First-principles data

formula  symmetry  theory  atomic volume [Å³/atom]  measured
Li2BiSbO6  P4/m  DFT-PBE  12.5  -
Cd3Zn5S8  P3m1  DFT-PBEsol  21.2  -
TiSi2O6  C222  RPBE  16.4  -
B1 cadmium(II) sulfide  -  PET-OMAD-S (machine-learned potential)  19.7  CdS (F-43m): volume 24.81 Å³/atom (diffraction)